DFT results

1. ordered Mg0.75Cd0.25Te (P-43m, no. 215): r2SCAN+rVV10 mass density 4.29 g/cm³, decomposition energy (negative if stable) 2 meV per atom, atomization energy per atom 3.00 eV atom⁻¹
2. WNbTe4 (P-1, no. 2): r2SCAN meta-GGA total magnetic moment per atom 0.00 μB per atom
3. LaCo2Al (Pmmn), no spin: r2SCAN meta-GGA E_form -0.07 eV atom⁻¹
4. Fe2BaS4 (Cccm, no. 66): r2SCAN meta-GGA mass density 3.60 g/cm³, decomposition energy (negative if stable) -54 meV per atom, atomization energy per atom 4.49 eV atom⁻¹
5. SnIn2ZnO6 (Pna2_1, no. 33): r2SCAN+rVV10 volume 12.5 Å³/atom
6. Ti2ScN2 (Immm, no. 71), (001) surface plane: r2SCAN meta-GGA work function Φ 2.52 eV
7. SrCoMoN3 (P-1): r2SCAN meta-GGA total magnetic moment per atom 0.00 μB per atom
8. BaSiP2O8 (C2/m, no. 12): r2SCAN+rVV10 total magnetic moment per atom 0.00 μB per atom
9. scandium vanadate (ScVO4) (P2/c, no. 13): HSE06 hybrid DFT calculated Eg (direct) 3.55 eV [experimental value: ScVO4 (I41/amd): optical gap 3.49 eV (77 K, lowest band of the luminescence excitation spectrum)]
10. BaPbAc2Ni2Ru2O12 (R-3): r2SCAN meta-GGA (remark: the magnetic order is undecided) largest local moment 1.67 μ_B, magnetization 0.09 T, energy gain of the FM state over the most stable alternative spin configuration -1.5 meV per magnetic atom
11. Ga2In (P-3m1, no. 164): the learned potential PET-MAD, at its own relaxed structure and not DFT's equilibrium volume predicted by a machine-learned interatomic potential 22.22 Å³/atom, E_f (MLIP energies, MLIP-relaxed geometries) 0.087 eV atom⁻¹, formation energy with respect to competing phases, with relaxations and energies from the same ML interatomic potential 87 meV per atom
12. bismuth niobate (BiNbO4) (C2/c, no. 15): r2SCAN meta-GGA total magnetic moment per atom 0.00 μB per atom
13. NbNa2Se3 (P6_3/mcm, no. 193): r2SCAN+rVV10 calculated Eg (direct) 0.19 eV, bandgap calculated with spin–orbit coupling (SOC) 0.06 eV
14. CuYO3 (Pnma, no. 62), (111) surface plane: r2SCAN+U (remark: may be polar) surface energy per unit area 1.36 J m⁻²
15. Sb4Se3 (R-3m, no. 166), (0001) surface plane: r2SCAN+rVV10 surface energy per unit area 0.19 J m⁻²
16. ZnYAsO (P4/nmm, no. 129): r2SCAN+rVV10 E_form -2.06 eV atom⁻¹